Simulation summary

According to r²SCAN, SrAlGaB$_{2}$O$_{7}$ (R3, #146) (+3% (0001) biaxial strain) has a mean atomic volume of 15 Å^3/atom.

According to HSEsol, LaIr (R-3m) (remark: without LO-TO splitting) has a highest optical phonon frequency at Γ of 215 cm⁻¹.

According to r²SCAN, Ca$_{5}$Mg$_{3}$Si$_{4}$ (calcium magnesium silicide) (P-43m, #215) has a mean atomic volume of 27 Å^3/atom.

At the MS-PBEl level, Ga (R-3m) shows a mean atomic volume of 22 Å^3/atom. Measurements on Ga (Cmcm) find a volume of 18.68 Å³/atom (257 K, diffraction).

According to MS-B86bl, the Hf-Pd-Ag compound Hf$_{2}$PdAg$_{3}$ (P4mm, #99) (remark: doubtful: it includes the strain energy of another functional's geometry) has a formation energy from the elements of -0.3 eV per atom.

At the vdW-DF2 level, the K-Na-Sn-Bi compound KNaSn$_{2}$Bi$_{2}$ (P4mm, #99) (remark: without LO-TO splitting) shows a highest optical phonon frequency at Γ of 130 cm⁻¹.

At the GGA-PBEsol level, Ga3SbN3As (P3m1) (remark: without LO-TO splitting) shows a highest optical phonon frequency at Γ of 701 cm⁻¹.

According to HSE, CsRb$_{2}$Ir$_{3}$Te$_{6}$ (cesium rubidium iridium telluride) (Cm, #8) has an average Te-site bond length (3 nearest neighbors) of 2.692 angstrom.

At the N12-SX level, Y2CuGa (Fm-3m) shows a mean atomic volume of 22 Å^3/atom.

According to r²SCAN, CoSi2Al6 (P-62m) has a ρ$_{ab}$ (phonon-limited, 300 K) of 19.00 μΩ-cm, a ρ$_{ph}$(300 K) along c of 7.021 μΩ-cm, an e-ph coupling constant of 0.297 and a 300 K electron mean free path of 15.92 nm.

At the HSE level, the Zr-Al compound Zr$_{2}$Al (I4/mcm, #140) (remark: without LO-TO splitting) shows a highest optical phonon frequency at Γ of 363 cm⁻¹.

According to r²SCAN, the Sc-Au-Zn-Al compound ScAuZnAl (F-43m, #216) has a formation energy from the elements of -0.6 eV per atom.

According to r²SCAN, the W-Mo compound W$_{2}$Mo (Fmmm, #69) has an e-ph coupling constant of 0.298 and a 300 K electron mean free path of 16.44 nm.

At the GGA-PBEsol level, MnSc$_{2}$O (manganese scandium oxide) (R3m, #160) shows an elastic constant C$_{12}$ of 71.36 GPa, an elastic constant C$_{13}$ of 42.02 GPa, an elastic constant C$_{33}$ of 222.7 GPa, an elastic constant C$_{44}$ of 51.29 GPa, a maximum local spin moment of 3.030 Bohr magnetons and a VRH Poisson's ratio of 0.248.

At the GGA-PBEsol level, In4P3As (R-3m) shows an incompressibility of 81 GPa.

According to HSE06+D3(BJ), SiS$_{2}$F$_{5}$ (C2/m, #12) (cell parameters taken from SiSe$_{2}$F$_{5}$) has a calculated energy band gap of 0.0 eV.

At the BEEF-vdW level, the Sr-La-In-Sn compound SrLaInSn (F-43m, #216) shows a softest optical mode frequency at q = 0 (negative if unstable) of 80.76 cm⁻¹.

According to vdW-DF3-opt1, YHSe$_{2}$ (Pmn2$_{1}$, #31) has a m$_{e}$* of 0.86 m_0.

At the r²SCAN level, ordered ZnS$_{0.25}$Se$_{0.75}$ (Pmmm, #47) shows a softest optical mode frequency at q = 0 (negative if unstable) of -84.90 cm⁻¹.

According to r2SCAN+D3(BJ)-ATM, ScInO$_{3}$ (scandium indium oxide) (Pmn2$_{1}$, #31) has a m$_{e}$* of 0.35 m_0.

At the SOGGA level, Pb$_{2}$AlNbO$_{6}$ (lead aluminum niobium oxide) (Fm-3m, #225) shows a mean atomic volume of 12 Å^3/atom.

According to LAK, MoP$_{2}$ (molybdenum phosphide) (Cmc2$_{1}$, #36) has a near-Fermi-level density of states (DOS, window half-width ≈ 0.2 eV) of 0.155 states/eV per atom.

According to r²SCAN, ordered Pt$_{3}$Si$_{0.5}$Ge$_{1.5}$ (C2/m, #12) (uniaxial strain ∥ [100]: -0.8%) has a softest optical mode frequency at q = 0 (negative if unstable) of 43.06 cm⁻¹.

According to DFT-LDA, BaTa$_{2}$S$_{6}$ (barium tantalum sulfide) (P-31m, #162) has a formation energy from the elements of -1.3 eV per atom.